Crystal	Symmetry	Case	expt.	Functional	Remark	Result
tetragonal In2GaAl3P6	P-4m2	-3% biaxial strain in (110), no Poisson relaxation	-	DFT (PBE)	-	directional harmonic mean hole mass ⟨1/m_h*⟩⁻¹ 0.282 mₑ
tetragonal SnSi6C7	I-4m2	-1% biaxial strain parallel to (001)	-	DFT (PBE)	-	calculated minimum direct band gap 1.128 eV
orthorhombic TiCoIrAl	Pmmm	+2% biaxial strain parallel to (010)	-	DFT (PBE)	-	average Fermi velocity 3.878 10⁵ m/s; mean biaxial stress (tension positive) 5.951 GPa
trigonal Cu2GaAlO4	P-3m1	-	-	r²SCAN+D4	doubtful	directional harmonic mean hole mass ⟨1/m_h*⟩⁻¹ 3.247 mₑ
hexagonal LuAuGe	P63mc	uniaxial strain ε = -0.75% along [11-20]	unstrained LuAuGe (P63mc): a = 4.378, c = 7.114 Å (X-ray diffraction)	DFT (PBE)	-	length of lattice vector a 4.454 angstrom; c lattice constant 7.181 angstrom; volumetric mass density 12.04 g/cm³; mean nearest-neighbour distance 2.746 angstrom; minimum first-shell coordination distance d_min of Au 2.648 angstrom; d_max from Au to its first coordination shell 2.947 angstrom
GaP	-	sheet	-	DFT-LDA	-	electron affinity χ 4.16 eV
tetragonal BaCaZr2O6	P4/mmm	P4/mmm (form 2) before relaxation	-	rigid-ion Morse (force field)	-	atomic volume 14.4 Å³ per atom
trigonal Ge5C7	P3m1	at p = 4 GPa	-	r²SCAN+rVV10	-	mean density of states in a window of roughly ±0.4 eV centred on E_F 0.138 states/eV per atom
tetragonal PdSe	P42/m	uniaxial strain ε = -2.4% along [110]	unstrained PdSe (P42/mbc): volume = 19.50 Å³/atom (153 K, diffraction)	DFT (PBEsol)	-	atomic volume 19.4 Å³ per atom
Sn3N4	P31c	-	-	DFT (PBEsol)	-	atomic volume 16.9 Å³ per atom
AgLiTa2S6	Cmmm	at 4.5 GPa	-	DFT (PBEsol)	-	atomic volume 18.5 Å³ per atom
monoclinic HfZrN	Pm	-	-	DFT (r2SCAN)	doubtful	minimum first-shell coordination distance d_min of Hf 2.214 angstrom
orthorhombic Ag2ClI	Amm2	-	-	DFT-LDA	doubtful: it relaxed to a cell whose proportions differ from the given one's by over 8%	atomic volume 21.6 Å³ per atom
CdIn2Se4	I-4	on the lattice of ZnIn2Se4	unstrained CdIn2Se4 (α, P-42m): electron mass = 0.15 m_e (300 K, thermoelectric power)	DFT (PBE)	-	average electron effective mass 0.10 mₑ
hexagonal InGaS2	P-6m2	-	-	HSE06@PBE	-	calculated band-gap energy 1.82 eV
orthorhombic Zn2SnO4	Pbam	-	-	DFT (PBE)	-	atomic volume 12.1 Å³ per atom
hexagonal Zr4InAlC2	P-6m2	-	-	PW91	-	calculated band-gap energy 0.00 eV
orthorhombic Ti4CN3	Cmmm	+1% biaxial strain parallel to (100)	-	DFT (PBE)	-	d_max from C to its first coordination shell 2.131 angstrom; strain perpendicular to the (100) plane -0.526 %
HfSn2S5Se	P3m1	-	-	PBE0@PBE	-	calculated minimum direct band gap 2.845 eV
K2PtC2	P-3m1	+3.6% shear strain between [11-20] and [1-100]	unstrained K2PtC2 (P-3m1): highest zone-centre phonon = 1840 cm⁻¹ (powder, Raman)	DFT (PBE)	without LO-TO splitting	ω_max(Γ) 1782 cm-1
Cd3Zn2S3Se2	Cm	+2.25% shear strain between [001] and [010]	-	Stillinger-Weber (force field)	-	strain energy E_s 1.137 meV atom⁻¹; τ_shear 0.677 GPa
tetragonal Ti2Ru3RhAl2	P4/mmm	-	-	DFT (r2SCAN)	-	atomic volume 14.0 Å³ per atom
trigonal TaSn2S4Se2	P3m1	-	-	PBE+D3(BJ)	-	calculated band-gap energy 0.00 eV
cubic GeZrO3	Pm-3m	-	-	SevenNet-0 (machine-learned potential)	-	lowest optical phonon frequency at Γ (imaginary shown as negative) -290.9 cm-1